Calculations on a (100) surface slab of Ba2CdB2O6 (approximately 8 Å thick, with Sr on the outermost Ba sites) with hybrid DFT (HSE06) yield an ionisation energy of 5.74 eV.

With hybrid DFT (HSE06), we obtain for CsLiTeBr2Cl4 (space group #5) a formation energy per atom of -1.20 eV/atom.

Calculations on a (110)-oriented surface of RbSiH3 (rubidium silanide) (space group #11) (slab thickness = 14.0 Å) with PBEsol+D3(BJ) yield a calculated minimum vertical band gap of 2.320 eV.

With mBEEF, we obtain for YbMn2Ge2 (space group #139) (remark: 4f moments left out) a D(E) averaged from about 0.4 eV below to about 0.4 eV above E_F of 0.499 states/eV per atom, a spin polarisation in the vicinity of the Fermi level of -35.65 % and a highest spin magnetic moment among all atomic sites of 2.649 μ_B. Experimentally, it has an ordered moment of 3.03 μB (powder, for Mn, 10 K, neutron diffraction).

Calculations on Ca3PtAl3Sn2 (space group #189) with PET-MAD-S 1.6 (machine-learned potential) (remark: without LO-TO splitting) yield a top zone-centre optical mode of 307 cm^-1.

With MACE-MPA-0 (machine-learned potential), we obtain for substitutional Ga on the Sn site (GaSn) (next to 4 S and 2 Te) in Sn3PtS6Te2 (space group #8) (1 in every 12 substituted) an energy of substitution of -0.05 eV.

With HISS, we obtain for a (101)-oriented Sc5Ru4Ga surface (space group #123) (slab thickness = 9.4 Å) a calculated band gap E_g of 0.00 eV.

Calculations on CoNiCu2 (space group #156) with DFT (r2SCAN) yield a formation energy per atom of 0.05 eV/atom.

Calculations on a neutral Fe vacancy (VFe) in DyFe4Cu3O12 (space group #204) (40-atom supercell, elemental reference states) with DFT (r2SCAN) (remark: doubtful: it includes the strain energy of another functional's geometry) yield a ΔE_f of 3.69 eV.

With r2SCAN+rVV10, we obtain for an isolated sheet of GaSnTe (space group #166) (1 layer thick) a D(E) averaged from about 0.2 eV below to about 0.2 eV above E_F of 0.045 states/eV per atom.

Calculations on Te substituting for I in ZrVI6 (space group P-31m) (1 in 18) with r2SCAN+D3(BJ) (remark: not the ground state) yield a lattice parameter a of 7.204 Å, a length of lattice vector c of 6.737 Å, an average distance from the dopant site to its 2 nearest neighbors of 2.726 Å and a per-atom volume change ΔV/V_0 of -0.786 %.

With mBEEF, we obtain for a neutral Au vacancy (4-fold site) in Sr3Mg2Au4Ga2 (space group P-3m1) (33-atom cell, from the pure elements) (remark: doubtful: it includes the strain energy of another functional's geometry) a ΔE_f of 1.82 eV.

With DFT (r2SCAN), we obtain for substitutional Au on the Pt site (AuPt) in delafossite PtCoO2 (1 in every 7 substituted) an energy of substitution of 1.02 eV.

Calculations on a neutral Cs vacancy in Cs2V5O13 (space group I4mm) (40-atom cell, from the pure elements) with r2SCAN+rVV10 (remark: doubtful: it includes the strain energy of another functional's geometry) yield a ΔE_f of 4.58 eV.

With PBEsol+DMFT, we obtain for B20 ruthenium monosilicide a largest screened d-shell local moment in the paramagnetic phase of 0.044 μ_B and a largest equal-time local magnetic moment of any d shell of 1.423 μ_B.

Calculations on a (100)-oriented Cs2MoOF5 surface (space group #107) (slab thickness = 12.9 Å) with hybrid DFT (HSE06) yield a surface energy per unit area of 0.11 J/m².

With DFT (LDA), we obtain for neutral In on the Al site (InAl) (next to 4 As) in In5Al2As6Sb (space group #8) (28-atom supercell, elemental reference states) (remark: doubtful: it includes the strain energy of another functional's geometry) a ΔE_f of 0.38 eV.

With DFT (PBEsol), we obtain for a neutral Ga vacancy (VGa) (site 1 of 2) in In3GaP4 (space group #160) (48 atoms/cell) an avg. 1NN radial relaxation around the defect (+ outward, − inward) of -0.187 Å and a maximum host-atom displacement of 0.676 Å.

Calculations on a neutral Rb vacancy (VRb) (8-fold site) in Rb3PtO4 (space group #139) (32-atom supercell, elemental reference states) with MACE-MPA-0 (machine-learned potential) yield a ΔE_f of 2.74 eV.

Calculations on a (110)-oriented chalcopyrite BeGeN2 surface (slab thickness = 7.4 Å) with DFT (r2SCAN) yield an electron affinity χ of 3.92 eV.

Calculations on a (100)-oriented La3Bi7 surface (space group #65) (slab thickness = 9.7 Å) with DFT (r2SCAN) yield a surface energy per unit area of 0.41 J/m².

Calculations on FrInO2 (space group #122) with MS-PBEl yield a directional harmonic mean hole mass ⟨1/m_h*⟩⁻¹ of 2.320 m0.

With DFT (LDA), we obtain for Li2Ta3N5 (space group C2/m) a D(E) averaged from about 0.4 eV below to about 0.4 eV above E_F of 0.176 states/eV per atom.

With N12, we obtain for Si substituting for Ge in HfGe (space group Fm-3m) (1 in 16) an energy of substitution of -0.20 eV.